DFT results

PBE0 run on zinc-blende Si0.5Ge0.5, +2.25% uniaxial strain along [110], other dimensions held finished: theoretical smallest direct gap = 2.984 eV
HSE06 run on rhombohedral NiPtHf2Ge2 in R3m finished: density = 11.70 g/cm³, mean distance to the nearest neighbour = 2.546 Å, lattice constant a = 4.234 Å, lattice constant c = 20.74 Å, mean distance from the Hf site to its first shell of neighbours = 2.747 Å
r2SCAN run on tetragonal Sn2Mo in I4/mcm (remark: doubtful) finished: Drude plasma energy (along c) = 2.747 eV, resistivity times mean free path, ρλ (along c) = 29.59 10⁻¹⁶ Ω m²
LDA run on monoclinic AlAgKF6 in C2 finished: density of states within about 0.2 eV of the Fermi level = 0.911 states/eV per atom
PBEsol run on LiTaOsGe in F-43m (remark: without LO-TO splitting) finished: highest zone-center phonon = 432 cm⁻¹
r2SCAN-L run on HfTaIn4 in P4/mmm, -2% biaxial strain in the (001) plane finished: density of states within about 0.2 eV of the Fermi level = 0.416 states/eV per atom, energy relative to the unstrained cell = 9.705 meV/atom, mean in-plane stress, positive in tension = -3.920 GPa
HSE06 run on wurtzite aluminium arsenide finished: theoretical smallest direct gap = 2.557 eV; vs observed: AlAs (zinc blende, F-43m): smallest direct gap = 2.9 eV (photoresponse of surface barrier contact)
mBEEF run on tetragonal CdMgBe2Se4 in I-4 finished: electron effective mass = 0.24 electron masses
PBEsol run on tetragonal ordered Ta0.2Nb0.8 in I4/mmm, on the lattice of TaMo4 finished: resistivity times mean free path, ρλ (along c) = 4.309 10⁻¹⁶ Ω m²
PET-OMAD-S (machine-learned potential) run on LiSnAs in R-3m finished: lowest optical phonon at the zone centre (negative if imaginary) = 62.70 cm⁻¹
r2SCAN+D3(BJ) run on trigonal SnZrHfSe6 in P312, -1.5% biaxial strain in the (0001) plane finished: strain normal to the (0001) plane = 0.836 %
PBEsol+D3 run on tetragonal Hg2GeSiAs4 in I-4, -2% uniaxial strain along [001] finished: energy relative to the unstrained cell = 1.370 meV/atom, uniaxial stress, positive in tension = -0.860 GPa
MACE-MPA-0 (machine-learned potential) run on Zr2Ti3Ir in R-3m finished: elastic constant C44 = 49.74 GPa, Poisson's ratio (Hill average) = 0.327, longitudinal speed of sound in a polycrystal = 5.090 km/s, transverse speed of sound in a polycrystal = 2.579 km/s, elastic Debye temperature = 325.9 K
SCAN+rVV10 run on ScCuOSe in P4/nmm (remark: doubtful) finished: hole mass (harmonic mean over directions) = 0.598 m_e
PBEsol0 run on monoclinic Zr2N2O in C2/m finished: lowest optical phonon at the zone centre (negative if imaginary) = 136.3 cm⁻¹
MACE-MPA-0 (machine-learned potential) run on Nb4PdAg in Cmmm finished: bulk modulus = 160 GPa
DD-RSH-CAM run on rhombohedral Sr2TeBr2 in R-3m, +1.5% uniaxial strain along [0001] finished: theoretical band gap = 4.8 eV
HISS+SOC run on monoclinic In4As2NP in Cm, +3% uniaxial strain along [001] finished: energy relative to the unstrained cell = 6.454 meV/atom, uniaxial stress, positive in tension = 2.918 GPa
r2SCAN+rVV10 run on monoclinic BiCuMgK3O6 in C2 (remark: doubtful: it includes the strain energy of another functional's geometry) finished: formation energy = -1.6 eV per atom
PBEsol run on tetragonal Al2CS in P-4m2 finished: elastic constant C13 = 82.48 GPa, elastic constant C33 = 188.3 GPa, elastic constant C44 = 83.38 GPa, Poisson's ratio (Hill average) = 0.262, longitudinal speed of sound in a polycrystal = 8.789 km/s, transverse speed of sound in a polycrystal = 4.994 km/s
HSEsol run on orthorhombic CoHf2N in Cmcm, -1.6% uniaxial strain along [010] finished: theoretical band gap = 0.0 eV
SevenNet-l3i5 (machine-learned potential) run on tetragonal ZnPt2TiLa in I-4m2, +0.75% biaxial strain in the (100) plane (remark: without LO-TO splitting) finished: highest zone-center phonon = 200 cm⁻¹
PBEsol run on triclinic Zn5AlV4 in P1 finished: volume = 14 Å³ per atom
r2SCAN run on rhombohedral TiHf2CN in R3m finished: volume = 14 Å³ per atom